According to GGA-PBE, GeSiCSn (Cm) has a mean atomic volume of 18.8 Å³ per atom.
At the GGA-PBE level, Co3PtGeSi3 (R3) (+2.4% biaxial strain in the (0001) plane) shows a mean atomic volume of 12.6 Å³ per atom.
At the GGA-PBEsol level, Co2Ge (Pnma) shows a length of lattice vector a of 4.948 Å, a lattice constant b of 3.770 Å, a unit-cell edge length c of 7.128 Å, a volumetric mass density of 9.516 g/cm^3 and an average distance from each atom to its closest neighbor of 2.343 Å. As measured, Co2Ge (Pnma) has a = 5.02, b = 3.82, c = 7.26 Å (orthorhombic Co2Si-type, XRD, on the paper's own axes). As measured, Co2Ge (hexagonal, P63/mmc) has a density of 8.91 g/cm³.
At the GGA-PBEsol level, AgP₂ (P2₁/c) (-1% (001) biaxial strain) shows a d_max from Ag to its first coordination shell of 2.774 Å and an ε_⊥ (normal to the (001) plane) of 1.181 %.
According to r²SCAN, In2NSb (R3m) (+1.5% uniaxial strain along [11-20]) has a length of lattice vector a of 3.949 Å, a unit-cell edge length c of 21.32 Å, a volumetric mass density of 6.259 g/cm^3, an average distance from each atom to its closest neighbor of 2.348 Å, a minimum first-shell distance around Sb of 2.756 Å and a d_max from Sb to its first coordination shell of 2.920 Å.
According to GGA-PBEsol, PbCdTe₂ (R3̄m) (+1.5% (0001) biaxial strain) (remark: doubtful) has a density of states within about 0.2 eV of the Fermi energy of 0.117 states/eV per atom.
According to GGA-PBE, SnBi₂Te₄ (I4̄m2) (at 3 GPa) has a length of lattice vector a of 6.190 Å, a unit-cell edge length c of 12.22 Å, a volumetric mass density of 7.426 g/cm^3, an average distance from each atom to its closest neighbor of 3.068 Å, a minimum first-shell distance around Bi of 3.072 Å and a d_max from Bi to its first coordination shell of 3.152 Å. When SnBi2Te4 (trigonal, R-3m) at ambient pressure is measured, the density is 7.49 g/cm³ (calculated from lattice parameters).
According to MACE-MPA-0 (machine-learned potential), RuNiAl₂ (P4/mmm) has a single-crystal elastic constant C44 of 100.7 GPa.
At the PBE+D3(BJ) level, HfPtSe₄ (P2/m) (+1.6% (100) biaxial strain) shows a length of lattice vector a of 5.789 Å, a lattice constant b of 3.802 Å, a unit-cell edge length c of 6.207 Å, a volumetric mass density of 8.384 g/cm^3, an average distance from each atom to its closest neighbor of 2.581 Å and a minimum first-shell distance around Pt of 2.553 Å.
At the GLLB-SC level, GeSi₅C₆ (Cm) (keeping the PbSi₅C₆ lattice) shows a directionally averaged hole effective mass (harmonic mean) of 0.462 m₀.
At the LAK level, Ta₂Nb₂CN₃ (I4/mmm) (at 2.5 GPa) shows a density of states within about 0.2 eV of the Fermi energy of 0.448 states/eV per atom.
According to LDA (VWN), In2AlSb3 (P-3m1) has a computed E_gap of 0.00 eV.
According to GGA-PBE, SiO2 (P6322) (+1.2% biaxial strain in the (10-10) plane) has a computed E_gap of 5.40 eV. Experimentally, unstrained SiO2 (phase not stated) has a band gap of 8.95 eV.
According to HSE, Hf₂SnSe₆ (P3̄m1) has a computed minimum direct band gap of 1.671 eV.
According to GGA-PBEsol, In2Ga3As5 (I-4m2) (+0.75% uniaxial strain along [110]) (remark: without LO-TO splitting) has a top zone-centre optical mode of 259 cm⁻¹. In experiments on unstrained In0.4Ga0.6As (alloy, F-43m), the highest zone-centre phonon is 260 cm⁻¹ (far-infrared reflectivity).
At the r²SCAN level, GaAl₂PAs₂ (Cm) (remark: doubtful) shows an effective mass of electrons of 0.33 m₀.
According to GGA-PBEsol, AgLiH2O2 (Pm) (at 4 GPa) has a length of lattice vector a of 3.444 Å, a lattice constant b of 3.236 Å, a unit-cell edge length c of 5.104 Å, a volumetric mass density of 4.462 g/cm^3, an average distance from each atom to its closest neighbor of 1.359 Å and a minimum first-shell distance around Li of 1.865 Å.
At the PET-OMat-S+D3(BJ) (machine-learned potential) level, AuGaCl₄ (C2/m) (at 0.5 GPa) shows a mean atomic volume of 22.8 Å³ per atom.
At the rigid-ion Morse (force field) level, GeSiO4 (Cmmm) (+1.6% uniaxial strain along [100]) shows a mean atomic volume of 8.9 Å³ per atom.
According to PET-MAD-S 1.6 (machine-learned potential), 8H-ZnS (P6₃mc) (+0.5% (101̄0) biaxial strain) has a mean atomic volume of 19.7 Å³ per atom. Experimentally, unstrained ZnS (8-layer polytype, P63mc) has a volume of 19.71 Å³/atom (diffraction).
According to PET-OMAD-S (machine-learned potential), ordered Sn₀.₅Si₀.₅O₂ (P3̄m1) has a mean atomic volume of 21.9 Å³ per atom.
At the GW (G0W0@PBE) level, ScIn₂GaO₆ (R3) ([11̄00] axis strained uniaxially by +2%) shows a computed E_gap of 3.76 eV.
At the SevenNet-0 (machine-learned potential) level, Ni5Au3 (I4/mmm) (-3% biaxial strain in the (110) plane) shows a mean atomic volume of 13.5 Å³ per atom.
According to HSE, Cu2FeGeSe4 (I-42m) (on the lattice of Cu2FeSnSe4) has a computed E_gap of 1.03 eV.
According to r²SCAN, NiCuAl₂ (P4/mmm) ([001] axis strained uniaxially by +1%) (remark: without LO-TO splitting) has a top zone-centre optical mode of 354 cm⁻¹.
At the PET-MAD-S 1.6 (machine-learned potential) level, MoNbRu₂ (I4/mmm) shows a mean atomic volume of 15.2 Å³ per atom.
According to HSE06@PBE, a 2D sheet of ordered AlSe₀.₅S₀.₅ (biaxial strain ε_∥ = -2%) (remark: doubtful) has an ionization potential (IP) of 6.57 eV.
According to DFT-LDA, CoPtCu₆ (P6̄m2) (+1.5% (0001) biaxial strain) has a magnetic moment of 0.19 Bohr magnetons per atom.
At the GGA-PBE level, TaGeSi (I4mm) ((001) in-plane biaxial strain of +1.5%, no out-of-plane cell relaxation) shows a computed E_gap of 0.00 eV. Measurements on unstrained TaGeSi (phase not stated) find a band gap of 0 eV (metallic, no gap).
According to r²SCAN, Pd₆GeBi (R3̄m) (-1.5% (0001) biaxial strain) has an ε_⊥ (normal to the (0001) plane) of 1.729 %.
According to GGA-PBEsol, Mn₄HgPb (P6̄m2) (-2.4% (101̄0) biaxial strain) has a unit-cell edge length c of 5.329 Å, a volumetric mass density of 10.98 g/cm^3, an average distance from each atom to its closest neighbor of 2.602 Å, a minimum first-shell distance around Hg of 2.617 Å, a d_max from Hg to its first coordination shell of 2.951 Å and an ε_⊥ (normal to the (101̄0) plane) of 1.934 %.
At the rigid-ion Morse (force field) level, ZnAl₂O₄ spinel (Fd3̄m) (+2.4% (001) biaxial strain) shows a mean atomic volume of 9.5 Å³ per atom. Experiment gives unstrained ZnAl2O4 (Fd-3m) a volume of 9.46 Å³/atom (diffraction).